Simulation summary

Formula & Symmetry & System & Theory & Remark & Result & observed \\
\hline
monoclinic Pt$_3$Zn$_3$Sn$_2$ & Pm & - & SevenNet-0 (machine-learned potential) & without LO-TO splitting & highest Γ-point phonon frequency 217 cm^-1 & - \\
trigonal ordered Cd$_{0.5}$Zn$_{0.5}$S & P3m1 & uniaxial strain ∥ [0001]: +1% & AM05 & - & strain energy 0.696 meV/atom; applied uniaxial stress (σ > 0 for tension) 0.962 GPa & - \\
4H-SiC & - & -2.4% isotropic strain within the (0001) plane & PBEsol+D3(BJ) & - & atomic volume 10 Å3/atom & unstrained SiC (R3m): volume = 10.35 Å³/atom (diffraction) \\
monoclinic ordered NiSi$_{0.25}$Ge$_{0.75}$ & Pm & (001) biaxial strain, ε$_∥$ = +2%, ε$_⊥$ = 0 & r2SCAN & - & nearest-neighbor distance averaged over all atoms 2.331 angstrom; shortest Ni–neighbor distance in the first coordination shell 2.277 angstrom; first-shell Ni bond distance (max.) 2.872 angstrom & - \\
tetragonal ZnSnO$_2$ & P4mm & pressure: 2 GPa & PET-OMat-S+D3(BJ) (machine-learned potential) & - & atomic volume 15 Å3/atom & - \\
tetragonal NaKMnF$_4$ & I4mm & - & PBEsol & doubtful & calculated electronic band gap 0.7 eV & - \\
orthorhombic TiVO$_4$ & Cmmm & uniaxial strain ∥ [010]: -2% & PBE & - & density of states within about 0.2 eV of the Fermi energy 0.549 states/eV per atom; spin polarization near the Fermi level 99.88 %; largest single-site spin moment (m$_{max}$) 0.952 μB; strain energy 5.527 meV/atom; applied uniaxial stress (σ > 0 for tension) -7.999 GPa & - \\
trigonal CSi$_7$ & P3m1 & pressure: 3 GPa & MEAM (force field) & - & atomic volume 17 Å3/atom & - \\
rhombohedral perovskite BiAlO$_3$ & - & - & PBEsol & - & calculated electronic band gap 2.8 eV & - \\
cubic Sr$_2$CoWS$_6$ & Fm$\bar{3}$m & pressure: 8 GPa & LDA & doubtful & density of states within about 0.2 eV of the Fermi energy 0.509 states/eV per atom; spin polarization near the Fermi level 2.95 % & - \\
rhombohedral GaInNSb & R3m & - & LDA & - & atomic volume 19 Å3/atom & - \\
tetragonal KInTe$_2$ & I4/mcm & - & PBEsol & - & atomic volume 33 Å3/atom & volume = 33.78 Å³/atom (296 K, diffraction) \\